Computed values

compound  symmetry  system  method  remark  result  experimental value
trigonal In2AuAg2Co  P3m1  lattice fixed to that of CoAg2CuIn2  r2SCAN  -  theoretical bandgap 0.00 eV  -
CuInTe2  Pmn21  -1.5% biaxial strain in the (001) plane  r2SCAN  -  elastic strain energy 2.544 meV atom⁻¹; average of the two in-plane principal stresses (tension taken as positive) -0.910 GPa  -
Cu2CdSiSe2Te2  Fmm2  -2.25% biaxial strain in the (100) plane  HSE06  -  theoretical bandgap 1.18 eV  -
V5Te4  I4/m  -  PBEsol+DMFT  -  largest long-lived d-shell local moment in the paramagnetic state 2.213 μ_B; maximum equal-time d-shell moment 2.740 μ_B  -
tetragonal GaRe2Ta  P4/mmm  -  PET-OMat-S (machine-learned potential)  -  heat of formation -0.02 eV per atom  -
rhombohedral SnS2  R-3m  -  r²SCAN+rVV10  -  theoretical bandgap 1.77 eV  SnS2 (P-3m1): band gap = 2.21 eV (single crystal, grown by chemical vapor transport)
hexagonal Hf2CAs  P63/mmc  -2% isotropic strain within the (0001) plane  v2-sregTM  -  theoretical bandgap 0.00 eV  -
CdHgSe2  P4/mmm  -  TM  -  D(E) averaged from about 0.4 eV below to about 0.4 eV above E_F 0.398 states/eV per atom  -
tetragonal Mn2TaP2  I4/mmm  -  BLYP  -  mean atomic volume 13.3 Å^3/atom  -
rhombohedral VNaS2  R3m  +1% uniaxial strain parallel to [11-20]  PBEsol  not the ground state  unit-cell parameter c 19.88 Å; ρ 3.253 g/cm3; mean nearest-neighbour distance 2.517 Å; smallest first-neighbour distance of sulfur 2.417 Å; maximum distance from S to its first-shell neighbors 2.429 Å; average transverse strain -0.535 %  unstrained VNaS2 (R3m): a = 3.346, c = 21.02 Å (diffraction)
rhombohedral MoTi5CrN7  R3m  lattice fixed to that of CrTi5HfN7  PBEsol  -  D(E) averaged from about 0.4 eV below to about 0.4 eV above E_F 0.472 states/eV per atom; spin polarization near E_F 1.37 %; largest atomic spin magnetic moment 2.004 μ_B  -
tetragonal Cu5Ir3Ti8  P4mm  -  HSE06  -  mean atomic volume 14.6 Å^3/atom  -
tetragonal Y2Sr2O5  P4/mmm  -  MS2  -  heat of formation -3.17 eV per atom  -
orthorhombic Al3Rh5  Cmmm  +2% isotropic strain within the (010) plane  r²SCAN+SOC  -  D(E) averaged from about 0.2 eV below to about 0.2 eV above E_F 0.580 states/eV per atom  -
hexagonal Xe  P63/mmc  -  HSEsol  -  theoretical bandgap 7.32 eV  Xe (solid, Fm-3m): band gap = 9.3 eV (55 K)
tetragonal SnAl7Ba2  P-4m2  lattice fixed to that of Ba2Ga7Sn  PBEsol  -  D(E) averaged from about 0.2 eV below to about 0.2 eV above E_F 0.295 states/eV per atom  -
tetragonal Zn2Mg2Sr  I4/mmm  -  HISS  -  theoretical bandgap 0.00 eV  -
monoclinic Sn3Hf2S10  C2/m  -  rev-vdW-DF2  -  theoretical minimum direct band gap 0.626 eV  -
rhombohedral Sc2Se3  R-3  -  SevenNet-l3i5 (machine-learned potential)  -  bulk modulus 47 GPa  -
hexagonal Bi2MgN  P63/mmc  -  HSE06  doubtful  D(E) averaged from about 0.2 eV below to about 0.2 eV above E_F 0.442 states/eV per atom  -
WMo2S3Se3  Cm  -  HSE06+D3(BJ)  doubtful  electron effective mass 0.51 m0  -
Ag3Cu2NiIn2  R3m  at 5 GPa  r2SCAN  -  change in cell volume -3.904 %  -
Ni2AgCu2In  P3m1  -  WC  -  D(E) averaged from about 0.2 eV below to about 0.2 eV above E_F 0.492 states/eV per atom  -
tetragonal BaRb2SiSe4  I-42m  -  PBEsol+D3  without LO-TO splitting  highest phonon wavenumber at q = 0 (without LO–TO splitting) 407 cm^-1  -